At the PBE level, hexagonal RhCo (space group P-6m2, No. 187) shows an elastic constant C12 of 146.6 GPa, an elastic constant C13 of 121.1 GPa, an elastic constant C33 of 403.1 GPa, an elastic constant C44 of 91.68 GPa and a largest spin moment on one atom of 1.954 μB.
At the r2SCAN level, a Zn<sub>Fe</sub> center (next to 8 Co and 4 Fe) in tetragonal Fe<sub>5</sub>Co<sub>2</sub>Ni<sub>3</sub> (space group P4/mmm, No. 123) (x_Zn = 20%) shows a density of states within about 0.4 eV of the Fermi level of 0.670 states/eV per atom, a spin polarisation near the Fermi level of -57.57 %, a net spin moment of the cell of 16.33 μB and a largest spin moment on one atom of 2.895 μB.
According to PBE, the (110) surface of CsCl-type IrAl (film thickness 8.5 Å) has a density of states within about 0.2 eV of the Fermi level of 0.410 states/eV per atom.
According to PBE+D3(BJ), trigonal CuSb<sub>2</sub>GaSe<sub>5</sub> (space group P3m1, No. 156) has a density of states within about 0.2 eV of the Fermi level of 0.202 states/eV per atom.
At the PET-OMat-S (machine-learned potential) level, a neutral S<sub>Se</sub> center (site 3 of 3) in trigonal ordered HfS<sub>0.5</sub>Se<sub>1.5</sub> (space group P3m1, No. 156) (pure-element reservoirs, 24-atom supercell) (remark: doubtful: it includes the strain energy of another functional's geometry) shows a formation energy of -0.43 eV.
At the r2SCAN+D3(BJ) level, a neutral In<sub>i</sub> center in InSb-I (In-rich environment, 32 atoms per supercell) (remark: doubtful: it includes the strain energy of another functional's geometry) shows a formation energy of 1.16 eV.
According to optB88-vdW, rhombohedral LaNbN<sub>2</sub>Cl<sub>2</sub> (space group R3m, No. 160) (remark: doubtful) has a hole mass (harmonic mean over directions) of 2.886 m_e.
According to LDA, a neutral S-on-W antisite (site 2 of 2) in W2Mo2SSe7 (space group P3m1) (36-atom cell, from the pure elements) (remark: doubtful: it includes the strain energy of another functional's geometry) has a formation energy of 4.09 eV.
At the MACE-MPA-0 (machine-learned potential) level, a neutral O vacancy (site 3 of 3) in GeSi3O8 (space group Cmmm) (24-atom cell, from the pure elements) shows a formation energy of 5.15 eV.
According to LDA, the (010) surface of TaNSe (space group P21/c) (8.6 Å film) has an ionization energy of 6.16 eV.
At the PBE level, a neutral V<sub>Al</sub> center in cubic Y<sub>3</sub>AlN<sub>4</sub> (space group P-43m, No. 215) (32-atom host supercell) (remark: doubtful: the moment doesn't fit the electron count, so bands are partly filled on this k-mesh) shows a net spin moment of the cell of 1.11 μB and a largest spin moment on one atom of 0.085 μB.
When bulk Cd0.5Zn0.5Se (alloy, F-43m) is measured, the band gap is 2.1 eV (experimental value quoted from Adachi's 2009 compilation). At the r2SCAN+D3(BJ)-ATM level, the (11-20) surface of trigonal ordered Cd<sub>0.5</sub>Zn<sub>0.5</sub>Se (space group P3m1, No. 156) (film thickness 6.2 Å) shows a calculated band gap of 2.37 eV.
According to PBE, a (100) thin film of ScAg<sub>2</sub> (ca. 7 Å thick, outermost silver exchanged for magnesium) has a mean distance to the nearest neighbour of 2.912 Å, a height between the outermost atoms of 5.814 Å and a distance from a replaced site to the nearest atom of the rest of the film of 2.989 Å.
According to HSE06@PBE, the (11-20) surface of trigonal Cd<sub>2</sub>MgSeTe<sub>2</sub> (space group P3m1, No. 156) (film thickness 9.1 Å) has an electron affinity of 3.84 eV.
At the PBE level, a N<sub>O</sub> center (next to 1 Li and 1 W) in triclinic Li<sub>2</sub>CuW<sub>2</sub>O<sub>8</sub> (space group P-1, No. 2) (x_N = 6.25%) shows a net spin moment of the cell of 1 μB and a largest spin moment on one atom of 0.409 μB.
At the MACE-MPA-0 (machine-learned potential) level, a Sn<sub>Zr</sub> center in trigonal ZrTi<sub>2</sub>N<sub>3</sub> (space group P-3m1, No. 164) (on 1 of 4 sublattice sites) shows a substitution energy of 5.85 eV.
According to PET-MAD-S 1.6+D3(BJ) (machine-learned potential), rhombohedral TiSiC<sub>2</sub> (space group R3m, No. 160) has a lowest optical phonon at the zone centre (negative if imaginary) of 197.6 cm⁻¹.
According to HSE06, the (110) surface of B1 NaH (film thickness 8.5 Å) has an electron affinity of 1.15 eV.
Experiment gives GaP (F-43m) an ionisation energy of 5.83 eV (photothreshold). At the PBE level, the (11-20) surface of wurtzite GaP (film thickness 3.9 Å) shows an ionization energy of 5.78 eV.
According to WC, a Sn<sub>V</sub> center in α-V<sub>2</sub>O<sub>5</sub> (space group Pmmn, No. 59) (x_Sn = 12.5%) has a net spin moment of the cell of 1 μB and a largest spin moment on one atom of 0.852 μB.
At the r2SCAN level, a neutral Ti<sub>Ge</sub> center (site 3 of 3) in monoclinic ordered TiGe<sub>0.75</sub>Si<sub>1.25</sub> (space group C2, No. 5) (pure-element reservoirs, 36-atom supercell) shows a formation energy of 0.30 eV.
At the BLYP level, the (010) surface of orthorhombic Na<sub>2</sub>CdCl<sub>4</sub> (space group Pbam, No. 55) (film thickness 11.8 Å) shows a surface energy of 0.15 J/m2.
At the PBEsol level, a neutral V<sub>Zn</sub> center in monoclinic Hg<sub>2</sub>ZnTe<sub>3</sub> (space group C2, No. 5) (pure-element reservoirs, 24-atom supercell) shows a formation energy of 1.47 eV.
According to HSE03, the (010) surface of monoclinic SnGe<sub>2</sub>Te<sub>3</sub> (space group Cm, No. 8) (film thickness 8.5 Å) has a calculated band gap of 0.81 eV.